Computed values

[DFT (r2SCAN)] NiWO4 (P2/c), +3% uniaxial strain along [100] (remark: not the ground state): magnetization M = 0.3 μ_B/atom
[DFT (r2SCAN)] HfCrC2 (P4/mmm) (remark: not the ground state): C12 = 130.1 GPa, C13 = 100.7 GPa, C33 = 474.4 GPa, C44 = 145.6 GPa, maximum site-projected spin moment = 2.432 μB, Hill-averaged Poisson ratio = 0.278
[DFT (r2SCAN)] orthorhombic Al₂Ta (Cmmm, orthorhombic): mean atomic volume = 16 Å³/atom
[DFT (LDA)] trigonal SnGe₂Si₅ (P3m1, trigonal), under an applied pressure of 2 GPa: mean atomic volume = 21 Å³/atom
[hybrid DFT (HSE06)] W₂S₃Te, 2D sheet: calculated smallest valence-to-conduction band gap at the same k-point = 2.060 eV
[MEAM (force field)] CuCo7 (P4/mmm): mean atomic volume = 11 Å³/atom
[DFT (PBE)] B-phase VO₂: average first-shell bond length around the V site = 1.922 Å
[DFT (PBEsol)] marcasite-type OsSb₂, -2% uniaxial strain parallel to [100] (remark: without LO-TO splitting): highest Γ-point phonon frequency = 237 cm-1
[PBE+U] monoclinic Cr₄Ru₂O₁₁ (C2/m, monoclinic): calculated k-mesh bandgap (can be wider than the actual bandgap, values under 0.1 eV given as 0) = 0.00 eV
[PBE+D3(BJ)] 3R-WS₂, +1% uniaxial strain parallel to [0001]: length of lattice vector a = 3.156 Å, cell parameter along the c axis = 18.29 Å, crystallographic density D_x = 7.832 g cm⁻³, average distance from each atom to its closest neighbor = 2.408 Å, distance from sulfur to the closest atom in its first coordination shell = 2.408 Å, longest S–X distance (X = first-shell neighbor) = 2.408 Å; vs experiment: unstrained WS2 (3R, R3m): a = 3.16, c = 18.45 Å, density 7.73 g/cm³
[DFT (LDA)] monoclinic FeCl₂ (C2/m, monoclinic) (remark: not the ground state): mean atomic volume = 19 Å³/atom; vs experiment: FeCl2 (R-3m): volume 21.91 Å³/atom (diffraction)
[PET-OMAD-S (machine-learned potential)] monoclinic Bi₂AgMg₄Sb₃ (Pm, monoclinic): Voigt–Reuss–Hill shear modulus = 12.13 GPa, Young's modulus E in the Hill approximation = 32.96 GPa
[DFT (PBEsol)] trigonal MgGe₂PbO₅ (P3m1, trigonal) (remark: doubtful: the gap is so narrow that the bands may be crossed or inverted): calculated electronic band gap = 0.1 eV
[DFT (PBE)] rhombohedral ScAgF₄ (R3̄m, rhombohedral): Voigt–Reuss–Hill shear modulus = 17.62 GPa, Young's modulus E in the Hill approximation = 48.85 GPa, C11 = 105.2 GPa, C12 = 71.89 GPa, C13 = 49.11 GPa
[HSE06@PBE] Na2HPO4 (P21), +0.5% uniaxial strain along [010]: calculated electronic band gap = 6.8 eV
[DFT (r2SCAN)] rhombohedral SnSi₄C₅ (R3m, rhombohedral), under an applied pressure of 3 GPa: mean atomic volume = 11 Å³/atom
[WC] 2H-SiC: directional harmonic mean hole mass ⟨1/m_h*⟩⁻¹ = 0.727 m_0; vs experiment: SiC (4H, P63mc): hole mass 1 m_e (300 K)
[DFT (PBE)] hexagonal Fe₇Ge₄ (P6̄m2, hexagonal): density of states N(E) averaged over approximately E_F ± 0.4 eV = 0.834 states/eV per atom, near-E_F spin polarization = -32.43 %, maximum site-projected spin moment = 2.365 μB
[SevenNet-0 (machine-learned potential)] monoclinic TaAuO₄ (P2/c, monoclinic) (remark: without LO-TO splitting): highest Γ-point phonon frequency = 797 cm-1
[DFT (PBEsol)] monoclinic Ti₄Si₃Ge (P2/m, monoclinic), (001) in-plane biaxial strain of -1.2%: length of lattice vector a = 4.237 Å, lattice parameter b = 3.574 Å, cell parameter along the c axis = 7.617 Å, crystallographic density D_x = 5.023 g cm⁻³, average distance from each atom to its closest neighbor = 2.600 Å, distance from germanium to the closest atom in its first coordination shell = 2.644 Å
[HSE06@PBE] orthorhombic Al₂B₂N₃P (Amm2, orthorhombic) (remark: doubtful: the step to a band edge, which was taken from another method's bands, may not hold here): calculated smallest valence-to-conduction band gap at the same k-point = 1.423 eV
[PBE+D3(BJ)] monoclinic TeCrO₆ (Pm, monoclinic): wavenumber of the lowest-lying optical phonon at the Brillouin zone centre (negative if imaginary) = 65.62 cm-1
[GLLB-SC] orthorhombic In₂ScYN₄ (Fmmm, orthorhombic), +3% uniaxial strain parallel to [010]: effective mass of electrons = 0.21 m_0
[PBE0] Ga5PAs4 (R3m): calculated smallest valence-to-conduction band gap at the same k-point = 2.303 eV; vs experiment: Ga5PAs4 (alloy, F-43m): band gap 1.62 eV (300 K)
[DFT (PBEsol)] tetragonal BaO2 (I4/mmm): directional harmonic mean hole mass ⟨1/m_h*⟩⁻¹ = 2.678 m_0
[r2SCAN+rVV10] orthorhombic Ta₂LiRbO₆ (Pmm2, orthorhombic): calculated smallest valence-to-conduction band gap at the same k-point = 2.752 eV
[DFT (PBEsol)] monoclinic Cd₄MgO₅ (Cm, monoclinic), +2% uniaxial strain parallel to [010]: strain-induced change in total energy = 1.004 meV per atom, stress along the uniaxial loading direction (positive for tension) = 1.054 GPa
[DFT (PBE)] rhombohedral Sc₂PbB₂O₇ (R32, rhombohedral), -2% uniaxial strain parallel to [0001]: strain-induced change in total energy = 1.443 meV per atom, stress along the uniaxial loading direction (positive for tension) = -1.283 GPa
[CHGNet 0.3.0 (machine-learned potential)] westerveldite (FeAs): mean atomic volume = 13 Å³/atom; vs experiment: volume 13.81 Å³/atom (diffraction)
[DFT (PBE)] AlAs, under an applied pressure of 2 GPa: mean atomic volume = 23 Å³/atom; vs experiment: AlAs (F-43m) at ambient pressure: volume 22.67 Å³/atom (diffraction)
[PBE+D3(BJ)] trigonal GaIn₃TeSe₃ (P3m1, trigonal), -1% uniaxial strain parallel to [0001] (remark: doubtful: the gap is so narrow that the bands may be inverted): effective mass of electrons = 0.06 m_0
[DFT (PBEsol)] tetragonal Ag₃Na₃O₂I₂ (P4̄m2, tetragonal): Voigt–Reuss–Hill shear modulus = 15.86 GPa, Young's modulus E in the Hill approximation = 42.69 GPa, C11 = 60.06 GPa, C12 = 34.64 GPa, C13 = 38.59 GPa